Volume, by material and method

### CeCu2In (Fm-3m)
| source | value | notes |
|---|---|---|
| DFT (PBE) | 19.3 Å³/atom | calculated |
| DFT (r2SCAN) | 19.16 Å³/atom | calculated |
| DFT (PBEsol) | 18.26 Å³/atom | calculated |
| expt. | 19.57 Å³/atom | diffraction |

### Cs4Ti3S14 (C2/c)
| source | value | notes |
|---|---|---|
| r2SCAN+rVV10 | 26.78 Å³/atom | calculated |
| expt. | 26.74 Å³/atom | 153 K, diffraction |

### Na5Ca2Al(PO4)4 (Cc)
| source | value | notes |
|---|---|---|
| DFT (r2SCAN) | 12.51 Å³/atom | calculated |
| expt. | 12.64 Å³/atom | diffraction |

### C7H9Cl3GaN (P-1)
| source | value | notes |
|---|---|---|
| r2SCAN+rVV10 | 12.39 Å³/atom | calculated |
| expt. | 13.16 Å³/atom | 143 K, diffraction |

### Y3Ni6Al2 (Im-3m)
| source | value | notes |
|---|---|---|
| DFT (PBE) | 16.07 Å³/atom | calculated |
| DFT (r2SCAN) | 15.92 Å³/atom | calculated |
| expt. | 16.10 Å³/atom | diffraction |

### LiInMo2O8 (C2/c)
| source | value | notes |
|---|---|---|
| DFT (r2SCAN) | 11.43 Å³/atom | calculated |
| DFT (PBEsol) | 11.41 Å³/atom | calculated |
| r2SCANh | 11.32 Å³/atom | calculated |
| expt. | 11.33 Å³/atom | diffraction |

### LiBaBS3 (P21/c)
| source | value | notes |
|---|---|---|
| DFT (r2SCAN) | 21.63 Å³/atom | calculated |
| r2SCAN+rVV10 | 21.19 Å³/atom | calculated |
| expt. | 21.44 Å³/atom | diffraction |

### CaMnB2O5 (P21/c)
| source | value | notes |
|---|---|---|
| r2SCAN+U | 10.87 Å³/atom | calculated |
| expt. | 10.90 Å³/atom | diffraction |